First-principles data

| Compound | Space group | lab value | Theory | Cell volume per atom [A^3/atom] |
|---|---|---|---|---|
| NbBe | Cmcm | - | DFT-r2SCAN | 13 |
| Heusler Rh2HfAl | - | - | DFT-r2SCAN | 15 |
| KLaO2 | R-3m | volume 18.49 Å³/atom (diffraction) | DFT-HSE06 | 19 |
| InGa3Se2S2 | P3m1 | - | rev-vdW-DF2 | 25 |
| BaMgSb2 | P2_1/m | - | r2SCAN+rVV10 | 32 |
| Ni2ZrN2 | P-3m1 | - | DFT-r2SCAN | 11 |
| HgZnAsO4 | C2/m | - | r2SCAN+rVV10 | 16 |
| RbBaAlF6 | P3m1 | - | DFT-r2SCAN | 14 |
| AgTiO(AsO4) | P2_1/c | - | DFT-r2SCAN | 12 |
| RbH2I2Br | Imm2 | - | r2SCAN+rVV10 | 32 |
| Sc2Nb2C3 | R-3m | - | r2SCAN+rVV10 | 13 |
| YCdSn | P4/nmm | - | DFT-r2SCAN | 25 |
| ordered Rb0.5Li0.5Cl | P4/nmm | - | r2SCAN+rVV10 | 25 |
| KZnPO4 | P6_3 | KZnPO4 (Pna21): volume 15.30 Å³/atom (diffraction) | DFT-r2SCAN | 15 |
| CeCo12B6 | R-3m | - | DFT-r2SCAN | 10 |
| hexagonal MoTe2 | - | volume 24.96 Å³/atom (diffraction) | optB86b-vdW | 25 |
| CdCl | Immm | - | r2SCAN+rVV10 | 28 |
| Li2Br3O2(ClO2) | Cm | - | r2SCAN+rVV10 | 20 |
| La3ScO6 | P21/c | - | DFT-HSE06 | 15 |
| Ba3Zn2As2O2 | R-3m | - | DFT-r2SCAN | 23 |
| K2CaMgH6 | Fm-3m | - | DFT-r2SCAN | 15 |
| CsMg2BiTe | I4mm | - | r2SCAN+rVV10 | 35 |
| LuAu3 | Pmmn | - | DFT-r2SCAN | 19 |
| La2GeCl2 | C2/m | - | r2SCAN+rVV10 | 29 |